Simulation summary

| compound | symmetry | case | observed | method | remark | result |
|---|---|---|---|---|---|---|
| InSbS₄ | #65 | at p = 8 GPa | - | PBE+D3(BJ) | - | computed band gap 0.00 eV |
| Ca₂SrTi₃O₉ (calcium strontium titanium oxide) | #38 | - | - | DFT-PBEsol | - | energy of formation -3.25 eV/atom |
| ZrSi₄CGe₄ | #160 | - | - | rev-vdW-DF2 | - | density 4.280 g/cm³; mean distance to the nearest neighbour 2.269 Å; lattice constant a 3.734 Å; lattice constant c 48.77 Å; mean distance from the Zr site to its first shell of neighbours 2.076 Å |
| Mn₂SeTe | #21 | +2% uniaxial deformation along [001], cell otherwise fixed | - | MACE-MPA-0+D3(BJ) (machine-learned potential) | doubtful | energy relative to the unstrained cell 1.933 meV/atom; uniaxial stress, positive in tension 1.096 GPa |
| α-NiS | #194 | - | band gap 0.15 eV (hexagonal NiAs-type, low-temperature phase, single crystal, optical reflectivity) | HSE03 | - | computed band gap 0.00 eV |
| Mg₃ZnO₄ (magnesium zinc oxide) | #166 | - | - | revPBE+U+D3(BJ)-ATM | - | computed smallest direct gap 3.697 eV |
| LaRuFe2O6 | R3 | - | - | SevenNet-l3i5 (machine-learned potential) | - | bulk modulus 136 GPa |
| CuCo₂BiO₄ (copper cobalt bismuth oxide) | #12 | at p = 20 GPa | - | DFT-PBEsol | doubtful | density of states within about 0.2 eV of the Fermi level 0.301 states/eV per atom |
| AlGaO3 | R3c | - | - | DFT-PBEsol | - | lowest optical phonon at the zone centre (negative if imaginary) 189.1 cm⁻¹; mean electronic relative permittivity 3.801; long-wavelength refractive index (mean over directions) 1.950; birefringence (extraordinary less ordinary index) -0.029 |
| Pb-Sn compound PbSn | #216 | - | - | DFT-PBEsol | without LO-TO splitting | top optical phonon 145 cm-1 |
| TaWMo₂S₈ (tantalum tungsten molybdenum sulfide) | #44 | - | - | r2SCAN+D3(BJ) | - | lattice constant a 3.210 Å; lattice constant b 24.48 Å; lattice constant c 5.566 Å; density 6.173 g/cm³; mean distance to the nearest neighbour 2.411 Å; shortest distance from Ta to its first shell of neighbours 2.431 Å |
| zinc-blende ZnSe | F-43m | - | band gap 2.7 eV (zincblende, 298 K) | GLLB-SC | - | computed band gap 2.08 eV |
| ScGaN₂ (scandium gallium nitride) | #166 | - | - | DFT-PBE | - | energy of formation -0.92 eV/atom |
| PbCO₄ | #109 | - | - | PBE+D3(BJ) | - | volume 16.0 Å³/atom |
| PbB2SiO6 | R-3 | on the lattice of PbB2GeO6 | - | DFT-PBEsol | doubtful | hole mass (harmonic mean over directions) 1.686 m_e |
| KNaAl2Te4 | I422 | - | - | DFT-r2SCAN | - | elastic constant C33 71.33 GPa; elastic constant C44 12.87 GPa; Poisson's ratio (Hill average) 0.256; longitudinal speed of sound in a polycrystal 3.091 km/s; transverse speed of sound in a polycrystal 1.771 km/s; elastic Debye temperature 186.1 K |
| Hf2Nb2N3 | R3m | - | - | DFT-r2SCAN | doubtful: it includes the strain energy of another functional's geometry | energy of formation -1.19 eV/atom |
| NbV₃S₄Se₄ | #156 | in the NbMo₃S₄Se₄ lattice | - | DFT (LDA) | - | density of states within about 0.4 eV of the Fermi level 0.671 states/eV per atom; spin polarisation near the Fermi level -5.19 %; largest spin moment on one atom 0.575 μB |
| TaC (tantalum carbide) | #156 | at p = 2 GPa | - | DFT-PBE | - | density of states within about 0.4 eV of the Fermi level 0.393 states/eV per atom |
| BeCo | Pm-3m | - | - | MACE-MPA-0 (machine-learned potential) | without LO-TO splitting | top optical phonon 447 cm-1 |
| CaYGaO₄ (calcium yttrium gallium oxide) | #107 | in the CaYAlO₄ lattice | - | mBJ | - | computed smallest direct gap 5.587 eV |
| W-Co compound W₁₅Co | #221 | - | - | EAM (force field) | - | shear modulus (Hill average) 147.8 GPa; Young's modulus (Hill average) 378.5 GPa; elastic constant C11 473.6 GPa; elastic constant C12 194.1 GPa; elastic constant C44 153.4 GPa |
| HfSSe | #156 | - | - | DFT (LDA) | - | computed smallest direct gap 1.405 eV |
| rock-salt ScBi | #225 | - | - | DFT-PBE | - | bulk modulus 59 GPa |
| rock-salt SrS | Fm-3m | - | volume 27.14 Å³/atom (diffraction) | DFT-r2SCAN | - | volume 27.6 Å³/atom |
| MoSTe | - | nanosheet, uniaxial Δa/a0 = +2% at fixed transverse dimensions, with a the shortest lattice vector | - | PBEsol+D3(BJ) | doubtful | mean electron mass 0.64 m_e |
| wurtzite AlAs | P63mc | - | AlAs (zincblende, F-43m): static permittivity 10.16 | DFT-PBE | - | static permittivity 11.6 |
| IrMoO₅ (iridium molybdenum oxide) | #38 | biaxially strained by -2.4% in the (001) plane | - | LAK | - | density of states within about 0.2 eV of the Fermi level 0.227 states/eV per atom |
| MgZn2O3 | Cmc21 | - | - | DFT-PBEsol | - | lattice constant a 3.262 Å; lattice constant b 16.84 Å; lattice constant c 5.182 Å; density 4.740 g/cm³; mean distance to the nearest neighbour 1.969 Å; shortest distance from Zn to its first shell of neighbours 1.972 Å |
| Pb2CGe | P-4m2 | - | - | LAK | - | density of states within about 0.2 eV of the Fermi level 0.333 states/eV per atom; mean Fermi velocity 4.238 10⁵ m/s |
| TiSnS4 | - | sheet | - | MACE-MPA-0 (machine-learned potential) | - | energy of formation -0.76 eV/atom |
| ZrCuSiAs-type LaMnAsO | - | at p = 4 GPa | - | SCAN | - | net moment 0.00 μB/atom |